DFT results

KCO2H [Cmcm] by mBJ -> mean electron effective mass 2.40 electron masses
TbInS2 [R-3m] by HSE -> largest spin moment on one atom 5.903 μB
C10H9BrClNO2 [P2_1], pressurized to 4 GPa by r2SCAN+rVV10+SOC -> volume 9 Å³ per atom [experiment: C10H9BrClNO2 (P21) at ambient pressure: volume 10.69 Å³/atom (110 K, diffraction)]
Ge5SnS5Se [P3m1] by MACE-MPA-0 (machine-learned potential) -> elastic constant C44 21.97 GPa, Poisson's ratio (Hill average) 0.305, longitudinal speed of sound in a polycrystal 3.629 km/s, transverse speed of sound in a polycrystal 1.920 km/s, elastic Debye temperature 227.0 K
TlYbS2 [P63/mmc] by GGA-PBEsol (remark: doubtful: two programs disagree under PBEsol; 4f levels left out) -> calculated band gap 1.1 eV
Ca2MnO3 [Immm] by GGA-PBEsol -> volume 13 Å³ per atom
ZnTiF6 [Fm-3m] by AM05 -> shear modulus (Hill average) 35.80 GPa, Young's modulus (Hill average) 94.98 GPa, elastic constant C11 184.3 GPa, elastic constant C12 44.63 GPa, elastic constant C44 22.09 GPa
ZrGe3O8 [C2/m] by DFT-LDA -> hole mass (harmonic mean over directions) 1.530 m_e